r2SCAN meta-GGA predicts that Y2PdGa2 [#12] has an E_f of -0.85 eV/atom.

r²SCAN+rVV10 predicts that Mn2TaTe3 [#11] has an E_f of -0.37 eV/atom.

r²SCAN+rVV10 predicts that C15H14BrNO3 [P-1] has an E_f of -0.13 eV/atom.

r²SCAN+U gives Fr2MoOF5 [#107] an E_f of -2.85 eV/atom.

r2SCAN meta-GGA predicts that Zr3IrPt2Al3 [#189] has an E_f of -1.11 eV/atom.

r²SCAN+rVV10 gives C6H13N3O11P2Zn2 [#2] an E_f of -1.03 eV/atom.

r2SCAN meta-GGA predicts that γ-CuTi-type TiAg has an E_f of -0.05 eV/atom. In the lab, it shows a formation enthalpy of -3.199 kJ/mol (powder, direct synthesis calorimetry).

r2SCAN meta-GGA predicts that Ag5Sn2 [C2/c] has an E_f of 0.06 eV/atom.

r2SCAN meta-GGA gives FrHS2O6F2 [#15] an E_f of -1.69 eV/atom.

r²SCAN+U+rVV10 gives Cs2KVI6 [#12] an E_f of -1.27 eV/atom.

r²SCAN+rVV10 gives GaPaI6 [C2/m] an E_f of -0.86 eV/atom.

r²SCAN+rVV10 gives C13H12BrF3O2 [#4] an E_f of -0.38 eV/atom.

r2SCAN meta-GGA gives Y2FePdC [#123] an E_f of -0.51 eV/atom.

r²SCAN+U gives Sr8MgMn6O20 [#1] an E_f of -2.60 eV/atom.

r2SCAN meta-GGA gives Ir2SnSb [#26] an E_f of -0.27 eV/atom.

r²SCAN+rVV10 gives C16H15NO8 [#2] an E_f of -0.45 eV/atom.

r²SCAN+rVV10 predicts that Tl3La2YS6 [#12] has an E_f of -1.73 eV/atom.

r²SCAN+U predicts that La2NiPuO8 [#2] has an E_f of -2.69 eV/atom.

r2SCAN meta-GGA gives cubic ZnIn2S4 an E_f of -0.83 eV/atom.

r²SCAN+U+rVV10 predicts that C7H10CoN2O11 [P-1] has an E_f of -0.68 eV/atom.

r2SCAN meta-GGA predicts that Cd2PaVO6 [#146] has an E_f of -2.47 eV/atom.

r²SCAN+rVV10 gives C8H4O6U [#15] an E_f of -0.98 eV/atom.

r2SCAN meta-GGA gives Sr2PdZn4Ge3 [#115] an E_f of -0.47 eV/atom.

r2SCAN meta-GGA predicts that Y2Ga2Ge [C2/m] has an E_f of -0.76 eV/atom.